Simulation summary

| crystal | symmetry | case | theory | remark | result | experiment |
|---|---|---|---|---|---|---|
| sillimanite (Al2SiO5) | - | Si antisite on the Al site, 4c site (0.15, 0.25, 0.36), most favorable growth conditions for this defect | r²SCAN with HSE06 band edges | - | E_form at the VBM (q = +1) -3.54 eV; E_form at the VBM (q = -1) 9.17 eV | - |
| SnCr2ZnO6(01-15) surface | R3 | O termination above O and CrSn, from the bulk band edges | r²SCAN+U | - | electron affinity χ 3.73 eV | - |
| SnSc3B(1 1 1) surface | Pm-3m | Sc3Sn termination above B | r2SCAN meta-GGA | - | workfunction 3.42 eV | - |
| CaCo2P2 | I4/mmm | (001) surface, ending in half a plane of Ca over P | r2SCAN meta-GGA | - | γ_surf 1.07 J m⁻² | - |
| NbCsB2O6(1 1 0) surface | Pmn21 | B termination above 2 O, from the bulk band edges | r2SCAN meta-GGA | - | electron affinity χ 2.60 eV | - |
| NiIrO4 | Cmmm | - | r2SCAN meta-GGA | - | magnetic moment 0.00 Bohr magnetons per atom | - |
| Ti2CsCl7(1 0 0) surface | P21/m | Cs termination above Cl | r²SCAN+U+rVV10 | - | shift of the outer Cs atoms toward the vacuum, relative to the slab midplane -0.30 Å | - |
| TiBa2S4 | P21/m | Cl atom occupying a S lattice site, atomic position 2e: 0.63, 0.25, 0.95 | r²SCAN+rVV10 with HSE06 band edges | further charges may be stable | ZPL (h⁺ capture at q = 0) 2.50 eV; Franck–Condon shift for hole capture at charge 0 0.54 eV; mean phonon energy of the q → q + 1 hole-capture transition with q = 0 33 meV; Huang–Rhys factor (lower bound) for hole capture in the 0 charge state 16.7; classical NMP hole-capture barrier (initial charge state 0) 1.75 eV; Eem (radiative h⁺ capture, initial charge 0) 1.95 eV | - |
| TiSrO3(10-11) surface | R-3c | a half-occupied layer of SrO termination above O, from the bulk band edges | HSE06 hybrid DFT | - | VBM depth below vacuum 6.95 eV | TiSrO3 (cubic perovskite, Pm-3m): ionisation energy = 7.5 eV ((001) face, photoelectron spectroscopy) |
| ZnSr2S3 | Pnma | Zn antisite on the S site, 4c site (0.01, 0.25, 0.4), most favorable growth conditions for this defect | r²SCAN with HSE06 band edges | - | formation energy for EF in the middle of the band gap 2.23 eV | - |
| 3R-WSe2 | - | Re atom occupying a W lattice site, growth conditions most conducive to defect formation | r²SCAN+rVV10 with HSE06 band edges | - | formation energy for EF in the middle of the band gap 0.74 eV | - |
| AlGaMn4(0 0 1) surface | P-1 | Mn2Al termination above Mn2Ga and, on the other side, Mn2Ga termination above Mn2Al | r2SCAN meta-GGA | - | γ_avg 1.36 J m⁻²; isotropic part of the mean tensile surface stress 1.4 N/m | - |
| chalcopyrite CdSiAs2 | I-42d | As antisite on the Si site | DD-RSH-CAM | - | ε(+/0) − Ev 1.16 eV; Ec − ε(+/0) 0.35 eV; ε(0/-) − Ev 1.30 eV; Ec − ε(0/-) 0.21 eV | - |
| Au2O7Se2 | Pba2 | C atom occupying an O lattice site, 2a site (0, 0, 0.69), in equilibrium with the host's decomposition products | r²SCAN+rVV10 with HSE06 band edges | further charges may be stable | E_form at the VBM (q = 0) 4.26 eV; E_form at the VBM (q = -1) 7.46 eV; E_form at the VBM (q = -2) 11.08 eV | - |
| Sc2NdNa3Te6 | C2/m | Zr atom occupying a Sc lattice site | r²SCAN+rVV10 with HSE06 band edges | - | PL FWHM (300 K, hole capture, initial charge 0) 0.26 eV | - |
| BiSc(BO3)2 | R-3 | O vacancy | r²SCAN with HSE06 band edges | further charges may be stable | ZPL (h⁺ capture at q = 0) 2.96 eV; Franck–Condon shift for hole capture at charge 0 1.67 eV; mean phonon energy of the q → q + 1 hole-capture transition with q = 0 58 meV; classical NMP hole-capture barrier (initial charge state 0) 0.25 eV; Eem (radiative h⁺ capture, initial charge 0) 1.29 eV; PL FWHM (300 K, hole capture, initial charge 0) 0.82 eV | - |
| LiGeBO4 | I-4 | Mg on Li's site | HSE06 hybrid DFT | - | ε(+/-) − Ev 5.35 eV; Ec − ε(+/-) 1.44 eV | - |
| HgMgO2 | R-3m | interstitial Hg | DD-RSH-CAM | - | ε(2+/+) − Ev 2.85 eV; Ec − ε(2+/+) 1.45 eV; ε(+/0) − Ev 3.43 eV; Ec − ε(+/0) 0.87 eV; ε(0/-) − Ev 3.49 eV; Ec − ε(0/-) 0.81 eV | - |
| Cu5O10P2 | P-1 | - | r2SCAN meta-GGA | - | nearest-neighbour P–O distance 1.51 Å; nearest-neighbour Cu–O distance 1.88 Å | - |
| ZrHfO4 | Pc | Ti atom occupying a Hf lattice site adjacent to a H interstitial, ordered alloy phase | PBE0 | - | association energy (Ti_{Hf}⁺ + H_{i}⁺ → (Ti_{Hf}-H_{i})²⁺, energy cost of separating the pair) 0.14 eV; association energy (Ti_{Hf}⁰ + H_{i}⁺ → (Ti_{Hf}-H_{i})⁺, energy cost of separating the pair) 0.15 eV; association energy (Ti_{Hf}⁻ + H_{i}⁺ → (Ti_{Hf}-H_{i})⁰, energy cost of separating the pair) 0.50 eV; association energy (Ti_{Hf}⁻ + H_{i}⁻ → (Ti_{Hf}-H_{i})²⁻, energy cost of separating the pair) 0.01 eV; association energy (Ti_{Hf}²⁻ + H_{i}⁻ → (Ti_{Hf}-H_{i})³⁻, energy cost of separating the pair) -0.01 eV | - |
| MgMnVP2O8F2(0 1 -1) surface | P-1 | F termination above O, Mg and F and, on the other side, O termination above P | r2SCAN meta-GGA | - | γ_avg 0.86 J m⁻²; isotropic part of the mean tensile surface stress 1.4 N/m | - |
| MgRbCl3(10-11) surface | P63/mmc | RbCl2 (out of RbCl3) termination above RbCl, from the bulk band edges | HSE06 hybrid DFT | - | VBM depth below vacuum 7.45 eV | - |
| ZnMgSe2 | Pna21 | Al atom occupying a Zn lattice site | r²SCAN+rVV10 with HSE06 band edges | - | ε(+/0) − Ev 3.08 eV; Ec − ε(+/0) 0.04 eV | - |
| GaAgGeS4 | I-4 | F atom occupying a S lattice site | HSE06 hybrid DFT | - | ε(+/-) − Ev 1.64 eV; Ec − ε(+/-) 1.43 eV | - |